TASK run on tetragonal Ba5Bi2OTe [P4/mmm] finished: orientationally averaged effective hole mass (harmonic average) = 0.322 mₑ
OFR2 run on Ba2Cu2PSbF2 [P4mm] finished: density of states within about 0.2 eV of the Fermi energy = 0.360 states/eV per atom
r2SCAN+D3(BJ) run on α-KrF2 [I4/mmm] (remark: doubtful) finished: lattice constant a = 4.108 Å [experiment: a = 4.179, c = 6.489 Å (single crystal, 148 K, single-crystal X-ray diffraction)]
r²SCAN run on monoclinic Sc6AsP2Sb3 [C2/m], -1% equibiaxial strain in (010) finished: lattice constant a = 6.758 Å, lattice constant b = 11.90 Å, lattice parameter c = 6.914 Å, calculated density = 4.874 g/cm3, average distance from each atom to its closest neighbor = 2.732 Å, minimum first-shell coordination distance d_min of P = 2.672 Å
rMGGAC run on trigonal NaGeBiTe3 [P3m1] finished: computed electronic band gap = 1.57 eV
GGA-PBEsol run on CsMnBr3 [Pm-3m] finished: orientationally averaged effective hole mass (harmonic average) = 0.735 mₑ, largest local magnetic moment (spin contribution) = 4.166 μB [experiment: CsMnBr3 (CsNiCl3 type, P63/mmc): ordered moment 3.5 μB (for Mn, 4.5 K)]
GW (G0W0@r2SCAN) run on SiGe5N8 [Pm], +3.6% shear strain between [001] and [010] finished: computed electronic band gap = 4.61 eV
r²SCAN run on tetragonal ordered TiIn0.8Al0.2 [P4/mmm] finished: V/N = 18.4 Å3/atom
HSE06 run on 1T-MnTe2 finished: computed electronic band gap = 0.00 eV
HSE06+D3(BJ) run on monoclinic HfZrVTe6 [Cm], antiferromagnetic order between adjacent (110) planes finished: computed electronic band gap = 0.00 eV
r²SCAN run on orthorhombic In2Ga3As2Bi3 [Imm2], -1.5% equibiaxial strain in (001) finished: density of states within about 0.2 eV of the Fermi energy = 0.070 states/eV per atom, energy relative to the unstrained structure = 3.324 meV per atom, ⟨σ∥⟩ (tension positive) = -1.119 GPa
PBEsol+U run on rhombohedral AgCuCl6 [R-3], 1.5 GPa finished: computed electronic band gap = 0.00 eV